DFT results

formula  space group  measured  method  theoretical minimum vertical gap between the valence and conduction bands [eV]  theoretical E$_{g}$ (with SOC) [eV]
monoclinic NiWO$_{4}$  P2/c  band gap 2.97 eV (wolframite); NiWO4 (P2/c): smallest direct gap 3.0 eV (nanostructure, UV-Vis-NIR absorbance)  r2SCAN+U+rVV10  3.26  3.10